Calculated properties

formula	space group	system	functional	remark	result	experimental value
CuTa	Pm-3m, cubic	initialized in the CsCl-type phase	r2SCAN	-	volume per atom 14.9 Å3/atom	-
β-Mg3As2	P-3m1	+2% biaxial strain in the (10-10) plane	PBE	doubtful	me* 0.24 mₑ	-
InAlSb2	P3m1	-	PBEsol	-	softest optical mode frequency at q = 0 (negative if unstable) 35.73 cm⁻¹	-
VWCN	P3m1	on the lattice of NbWCN	PBE	-	theoretical energy gap 0.00 eV	-
ordered Ba₀.₅Sr₀.₅TiO₃	P4/mmm, tetragonal	-	rev-vdW-DF2	-	volume per atom 12.5 Å3/atom	-
Mg4TeO7	F-43m	-3.6% biaxial strain in the (001) plane	PBEsol	-	total energy per atom referenced to zero strain 11.58 meV atom⁻¹; average in-plane stress (tensile positive) -4.163 GPa	-
delafossite CuAlO2	R-3m	-	HSE06	-	theoretical direct band gap 4.017 eV	-
ordered GaTe₀.₅Se₀.₅	P-6m2, hexagonal	P-6m2 ordered phase, 5% dissimilar pairs	PET-MAD-S 1.6+D3(BJ) (machine-learned potential)	-	volume per atom 27.3 Å3/atom	-
PdPtGeSi	Cm, monoclinic	-	PBE	-	density of states within about 0.4 eV of the Fermi energy 0.260 states/eV per atom	-
Mg8S4Se3Te	P3m1	-	LDA	-	me* 0.20 mₑ	-
PtCo2Ni	P3m1	-1.6% uniaxial strain along [1-100]	PBEsol	-	strain averaged over the two transverse directions 0.473 %	-
GaIn₂P₂Sb	P3m1, trigonal	+3% [0001]/[11-20] shear strain	PBEsol	-	theoretical energy gap 0.00 eV	-
3R-tungsten disulfide	-	under uniaxial strain of +2% in the [0001] direction, other dimensions fixed	GFN1-xTB (tight binding)	-	hole conductivity effective mass (directional harmonic mean) 0.680 mₑ; total energy per atom referenced to zero strain 1.427 meV atom⁻¹; σ (uniaxial, tension positive) 1.258 GPa	WS2 (single layer, P63/mmc): hole mass = 0.4 m_e (monolayer, film, 110 K, ARPES)
Ba2AlTaO6	P4/mmm	-	PBEsol	without LO-TO splitting	maximum zone-center phonon frequency (no LO-TO splitting) 697 cm⁻¹	-
cubic perovskite cesium cadmium bromide	Pm-3m, cubic	-	MS2	-	E_f -1.38 eV atom⁻¹	CsCdBr3 (P63/mmc): formation enthalpy = -743 kJ/mol (powder, 298.1 K, solution calorimetry)
ZnPbSe₂	R-3m, rhombohedral	under 1 GPa pressure	PBEsol	-	density of states within about 0.2 eV of the Fermi energy 0.060 states/eV per atom	-